Calculated properties

Task: estimate the r2SCAN result for CsMnTlF6 (space group Imma).
Answer: magnetic moment 0.00 μB per atom

Q: What does LDA give for Y2BiO2 (space group I4/mmm) (biaxial ε∥ = +1.5%, (001) plane)?
A: The atomic volume is 19.4 Å^3/atom.

Task: estimate the GFN1-xTB (tight binding) result for NbW2MoSe8 (space group Pmm2) (+1.5% biaxial strain in (010), no Poisson relaxation) (remark: doubtful: the average over energy may be far from the value at the Fermi level itself, and can even change the other way).
Answer: density of electronic states g(E) within roughly 0.4 eV on either side of the Fermi level 0.311 states/eV per atom

Task: estimate the PBEsol result for MgIn2S4 (space group Fd-3m).
Answer: atomic volume 22.2 Å^3/atom
As measured, it has a volume of 21.80 Å³/atom (diffraction).